| Compound | Space group | System | Method | Remark | Result | observed |
|---|---|---|---|---|---|---|
| YScInN3 | C2/m | - | GGA-PBEsol | - | formation energy -1.22 eV per atom | - |
| monoclinic potassium yttrium carbide (KYC₄) | C2/m | (010) facet, 3.9 Å film | GGA-PBE | - | specific surface energy 0.42 J m⁻² | - |
| monoclinic Pt₂Pd₂GeSi₃ | Pm | under -1.6% of biaxial strain in the (001) plane (on the ordered crystal's own axes) | BLYP | - | density of states N(E) averaged over approximately EF ± 0.4 eV 0.281 states/eV per atom | - |
| tetragonal yttrium indium nitride (YInN₂) | P4/mmm | (110) facet, 9.5 Å film | GGA-PBEsol | - | average nearest-neighbor distance 2.311 Å; slab thickness d between the centres of the outermost atoms 7.174 Å; shortest nearest-neighbor distance 2.273 Å | - |
| Bi2Se3 | C2/m | - | SevenNet-l3i5+D3(BJ) (machine-learned potential) | - | bulk elastic modulus 32 GPa | Bi2Se3 (rhombohedral tetradymite, R-3m): bulk modulus = 53 GPa (300 K, high-pressure powder XRD) |
| trigonal NbSi₃C₄ | P3m1 | vanadium on the Nb site, 1 in 4 | WC | doubtful: it includes the strain energy of another functional's geometry | energy of substitution -0.26 eV | - |
| hexagonal-diamond germanium | P6₃/mmc | - | HSE06 hybrid DFT | - | calculated direct band gap 0.399 eV | - |
| pyrite-type copper diselenide | - | S_Se defect, 12.5% S | PBE+D3(BJ) | - | density of states N(E) averaged over approximately EF ± 0.4 eV 0.581 states/eV per atom | - |
| rhombohedral bismuth(III) telluride | R3̄m | 2D slab, 3 layers | r²SCAN+D3(BJ) | - | valence band maximum below the vacuum level 5.01 eV | Bi2Te3 (R-3m): ionisation energy = 5.3 eV (photoemission threshold) |
| trigonal iron aluminum fluoride (FeAl₂F₉) | P3̄m1 | - | rev-vdW-DF2+U | - | maximum local spin moment 4.458 μ_B | - |
| Co-Pt compound CoPt | - | (112̄0)-oriented film, about 8 Å thick ({110} on the underlying cubic axes) | GGA-PBEsol | - | density of states N(E) averaged over approximately EF ± 0.2 eV 1.298 states/eV per atom; electron spin polarization in an energy window around EF -75.19 %; maximum local spin moment 2.038 μ_B | - |
| Ta2CN | P3m1 | neutral Ta vacancy (next to 3 C and 1 N), 36-atom cell, from the pure elements | GGA-PBE | - | ΔEf 3.29 eV | - |
| Cu2Ag2SO | Cmm2 | - | PBE+U | - | direction-averaged hole mass mh (harmonic mean) 0.436 m_e | - |
| rock-salt BaS | Fm-3m | (110) surface, 17.8 Å film | WC | - | E_vac − E_CBM 2.21 eV | BaS (cubic, Fm-3m): electron affinity = 0.84 eV (800 K) |
| monoclinic V₂PAsS₆ | Cm | 2D slab, 1 layer | PBE+D3(BJ) | - | density of states N(E) averaged over approximately EF ± 0.2 eV 0.523 states/eV per atom; electron spin polarization in an energy window around EF 99.97 %; maximum local spin moment 1.800 μ_B | - |
| tetragonal ordered Hf₀.₇₅Zr₀.₂₅O₂ | P4̄m2 | neutral Zr_Hf defect (site 1 of 2), 48-atom cell, from the pure elements | PET-OMat-S (machine-learned potential) | - | ΔEf 0.27 eV | - |